Computed values

formula  symmetry  case  method  remark  mean atomic volume [Å³ per atom]  expt.
Mg₆NPAs₂  Fm-3m  -  PBEsol  -  17.9  -
ZrSi₂  Cmcm  -  r2SCAN  -  16.7  volume = 16.79 Å³/atom (diffraction)
CaNi4S2O6  P-3m1  -  PBEsol  doubtful  12.1  -
ZrNi2Al  Fm-3m  -  MACE-MPA-0 (machine-learned potential)  -  14.4  -
La2AgAuIn2Ga4  C2  -0.8% biaxial strain in the (001) plane  PBEsol  -  21.4  -
Ag₂CdSiSTe₃  Cm  -  TM  -  27.7  -
AgCuZnAl  F-43m  -  r2SCAN+rVV10  -  14.1  -
Mn2FeSn  F-43m  -  PET-OMat-S (machine-learned potential)  -  13.5  -
SiN  Pnnm  -  MS0  -  12.5  -
Ru₂Ga₃  I4/mmm  -  MACE-MPA-0 (machine-learned potential)  -  14.2  -
RbK₂Ag₃Sb₂  R-3m  -  r2SCAN  -  31.8  -
CuAuAgIn  P42/mmc  -  HSE06  -  17.2  -
Bi₂WO₆  Aea2  -1.5% [010] uniaxial strain  r2SCAN+SOC  -  13.9  unstrained Bi2WO6 (Pca21): volume = 13.53 Å³/atom (296 K, diffraction)
MgTa2O6  C2/m  -  r2SCAN  -  12.4  MgTa2O6 (P42/mnm): volume = 11.38 Å³/atom (diffraction)
Cu₂HgSiSe₄  I-42m  -  GAM  -  24.8  -
HfS₃  P2₁/m  +3% [100] uniaxial strain  PET-OMat-S+D3(BJ) (machine-learned potential)  -  20.2  -